AlCaSi in P4/nmm was studied in DFT (PBEsol), where its E_form equals -0.36 eV per atom.
As measured, ZrAl (Cmcm) has a formation enthalpy of -106 kJ/mol (Knudsen effusion). ZrAl in P4/mmm was studied in BEEF-vdW, where its E_form equals -0.45 eV per atom.
CaCuLaRu in Amm2 was studied in hybrid DFT (HSE06), where its E_form equals -0.11 eV per atom.
GeSbTe3 in R3m was studied in PET-OMAD-S (machine-learned potential) (remark: doubtful: it includes the strain energy of another functional's geometry), where its E_form equals -0.05 eV per atom.
Within WC, La2TeS in P63/mmc is found to have an E_form of -1.96 eV per atom.
Within RPA@r²SCAN, FeNb3Ti2 in R-3m is found to have an E_form of 0.07 eV per atom.
Within hybrid DFT (HSE06), Cd4SSe2Te in P-4m2 is found to have an E_form of -0.71 eV per atom.
Au2Mn in I4/mmm was studied in DFT (PBEsol), where its E_form equals -0.06 eV per atom.
NiAuIn2 in P-3m1 was studied in OFR2, where its E_form equals -0.23 eV per atom.
In the lab, NiB (orthorhombic, Cmcm) shows a formation enthalpy of -46.4 kJ/mol, or -0.24 eV/atom (298 K). NiB in I41/amd was studied in TM, where its E_form equals -0.30 eV per atom.
Ba2CaS3 in Immm was studied in DFT (r2SCAN), where its E_form equals -2.40 eV per atom.
BePSb3Sn2Zn in P1 was studied in PET-OMat-S (machine-learned potential), where its E_form equals -0.05 eV per atom.